Calculated properties

In experiments on PdLi (Pm-3m), a = 2.977 Å (diffraction). Calculations on CsCl-type PdLi (Pm3̄m) with PBE yield a calculated density of 7.029 g/cc, a mean nearest-neighbour (NN) spacing of 2.591 angstrom, a length of lattice vector a of 2.992 angstrom and an average nearest-neighbor distance at the 8-coordinate Pd site of 2.591 angstrom. With r2SCAN, we obtain for Ir₃Ge₇ (Im3̄m) (uniaxially strained by -0.5% along [001]) a calculated density of 10.94 g/cc, a mean nearest-neighbour (NN) spacing of 2.536 angstrom, a minimum first-shell coordination distance d_min of Ge of 2.492 angstrom, a longest Ge bond length in the first coordination shell of 2.588 angstrom and a ⟨ε⊥⟩ of 0.126 %.